DFT results

In experiments on CeN (Fm-3m), the band gap is 0 eV (a metal, no gap).
Task: estimate the PBE+D3 result for CeN [Fm-3m, #225].
Answer: calculated band gap 0.0 eV

Experiment gives PbSe (Fm-3m) a zone-centre TO phonon of 44 cm⁻¹ (300 K).
Q: What does DFT (PBE) give for clausthalite (PbSe)?
A: The transverse optical phonon frequency at the Γ point is 30.9 1/cm.

Task: estimate the HSE06+D3 result for ScOs2 [P63/mmc, #194].
Answer: formation energy -0.4 eV atom⁻¹

In the lab, GaNb4S8 (F-43m) shows a volume of 19.15 Å³/atom (50 K, diffraction).
Q: What does AM05 give for lacunar spinel GaNb4S8?
A: The volume is 19 A^3/atom.

When VPt3 (I4/mmm) is measured, the saturation moment per atom is 0.025 μB (4.2 K, high-field magnetization to 150 kOe).
Q: What does LAK give for D022 VPt3 [I4/mmm, #139] (remark: in its own antiferromagnetic order)?
A: The magnetic moment per atom is 0.0 μB/atom.

Task: estimate the PBE+D3 result for filled skutterudite PrFe4P12.
Answer: incompressibility 171 GPa

Q: What does PBE0 give for Tb3Fe5O12 [Ia-3d] (remark: 4f moments left out)?
A: The spin magnetic moment of Fe is 4.03 Bohr magnetons.

As measured, Ca3Cr2Si3O12 (Ia-3d) has a bulk modulus of 162 GPa (300 K, Brillouin scattering).
Task: estimate the BEEF-vdW result for uvarovite (Ca3Cr2Si3O12).
Answer: incompressibility 139 GPa

Task: estimate the DFT (r2SCAN) result for Li2MoO3(TeO3) [P21/c, #14].
Answer: cohesive energy 4.73 eV atom⁻¹

Task: estimate the HSE06+D3 result for fluorite-type AuGa2.
Answer: formation energy -0.2 eV atom⁻¹

Experiment gives InSb2Se4Br (C2/m) a band gap of 1.35 eV (UV-vis diffuse reflectance).
Q: What does hybrid DFT (HSE06) give for InSb2Se4Br [C2/m, #12] (structure relaxed with r2SCAN+rVV10)?
A: The calculated direct gap Eg^dir is 1.69 eV.

Experimentally, YPt3 (Pm-3m) has a formation enthalpy of -347.6 kJ/mol (direct synthesis calorimetry).
Task: estimate the HSE06, corrected for spin-orbit coupling result for AuCu3-type YPt3.
Answer: formation energy -1.1 eV atom⁻¹

Measurements on NaBr (Fm-3m) find a static permittivity of 6.44 (298 K, at 1.6 kHz).
Task: estimate the HSE06+D3 result for rock-salt NaBr [Fm-3m].
Answer: static dielectric constant ε0 6

When BaCrO4 (Pnma) is measured, the volume is 15.38 Å³/atom (diffraction).
Q: What does DFT (PBEsol) give for barite-type BaCrO4?
A: The volume is 15 A^3/atom.

Task: estimate the hybrid DFT (HSE06) result for Mo5Ge3 [P63/mcm].
Answer: volume 15 A^3/atom

In experiments on Bi (R-3m), the bulk modulus is 31 GPa (polycrystal).
Task: estimate the r2SCAN+D4 result for rhombohedral Bi [R-3m, #166].
Answer: incompressibility 32 GPa